First-principles data

## Ca<sub>2</sub>Cd<sub>2</sub>Sb<sub>3</sub> (space group C2/m, no. 12)
r²SCAN+rVV10 results
volume: 28.5 Å³ per atom

## C<sub>13</sub>H<sub>22</sub>N<sub>2</sub>O (space group P-1, no. 2)
r²SCAN+rVV10 results
volume: 7.6 Å³ per atom

## C<sub>12</sub>H<sub>10</sub>CoN<sub>4</sub>O<sub>6</sub>V<sub>2</sub> (space group P-1, no. 2)
r²SCAN+rVV10 results
volume: 10.2 Å³ per atom

## AlCaSi<sub>2</sub> (space group P-3m1, no. 164)
r²SCAN results
volume: 21.1 Å³ per atom

## AgI<sub>4</sub>Ir (space group C2/m, no. 12)
r²SCAN+rVV10 results
volume: 30.9 Å³ per atom

## AgCa<sub>8</sub>Pt<sub>2</sub> (space group Cm, no. 8)
r²SCAN results
volume: 30.8 Å³ per atom

## Ni5Si2 (space group C2/c)
r²SCAN results
volume: 10.9 Å³ per atom

## CoGeMn<sub>2</sub> (space group Imm2, no. 44)
r²SCAN results
volume: 13.1 Å³ per atom

## NiO<sub>6</sub>Pa<sub>2</sub> (space group Pnnm, no. 58)
r²SCAN+U results
volume: 14.8 Å³ per atom

## B<sub>4</sub>HfV (space group P6/mmm, no. 191)
r²SCAN results
volume: 8.8 Å³ per atom

## NaFe(AsO4)F (space group C2/c)
r²SCAN+U results
volume: 12.1 Å³ per atom

## SSeU<sub>2</sub> (space group R-3m, no. 166)
r²SCAN results
volume: 23.7 Å³ per atom

## BrCl<sub>5</sub>Cs<sub>2</sub>Pt (space group I4mm, no. 107)
r²SCAN+rVV10 results
volume: 29.7 Å³ per atom

## Pd4AuGa (space group Cmmm)
r²SCAN results
volume: 15.2 Å³ per atom

## LiScPu2O8 (space group Cmmm)
r²SCAN+U results
volume: 12.6 Å³ per atom

## OPdSc<sub>3</sub> (space group I4/mcm, no. 140)
r²SCAN results
volume: 16.4 Å³ per atom

## orthorhombic iridium hexafluoride
r²SCAN+rVV10 results
volume: 13.2 Å³ per atom
observed: volume = 14.22 Å³/atom (diffraction)

## LaTe<sub>5</sub>Y<sub>4</sub> (space group Immm, no. 71)
r²SCAN+rVV10 results
volume: 29.9 Å³ per atom

## S<sub>6</sub>Sc<sub>2</sub>TeTl<sub>2</sub> (space group C2/m, no. 12)
r²SCAN+rVV10 results
volume: 25.2 Å³ per atom

## YNi3Sn2 (space group P-62m)
r²SCAN results
volume: 17.3 Å³ per atom

## Cs<sub>2</sub>F<sub>12</sub>SrV<sub>3</sub> (space group C2/m, no. 12)
r²SCAN+U results
volume: 16.7 Å³ per atom

## B11 ZrAg (space group P4/nmm)
r²SCAN results
volume: 20.3 Å³ per atom
observed: volume = 19.85 Å³/atom (diffraction)

## Cl<sub>6</sub>CrInSn (space group P312, no. 149)
r²SCAN+U+rVV10 results
volume: 28.7 Å³ per atom

## AlBa<sub>2</sub>S<sub>4</sub> (space group P2<sub>1</sub>/m, no. 11)
r²SCAN+rVV10 results
volume: 26.4 Å³ per atom

## Cl<sub>8</sub>GaTl<sub>5</sub> (space group F-43m, no. 216)
r²SCAN+rVV10 results
volume: 34.6 Å³ per atom

## Al<sub>2</sub>AuCoIr<sub>2</sub>Ti<sub>2</sub> (space group P-4m2, no. 115)
r²SCAN results
volume: 14.4 Å³ per atom

## Ge<sub>3</sub>Pd<sub>4</sub>SbSr<sub>2</sub> (space group P-4m2, no. 115)
r²SCAN results
volume: 20.7 Å³ per atom

## S<sub>3</sub>SeVY (space group P-1, no. 2)
r²SCAN+rVV10 results
volume: 25.2 Å³ per atom

## Br<sub>2</sub>F<sub>4</sub>KSb (space group P4<sub>2</sub>/m, no. 84)
r²SCAN results
volume: 26.2 Å³ per atom

## PdTh (space group Pnma, no. 62)
r²SCAN results
volume: 24.4 Å³ per atom
observed: volume = 24.25 Å³/atom (diffraction)

## Ag<sub>2</sub>AlAu<sub>4</sub>Ca (space group R-3m, no. 166)
r²SCAN results
volume: 18.4 Å³ per atom

## Cs<sub>2</sub>Pm<sub>2</sub>PuS<sub>6</sub> (space group C2/m, no. 12)
r²SCAN+rVV10 results
volume: 32.3 Å³ per atom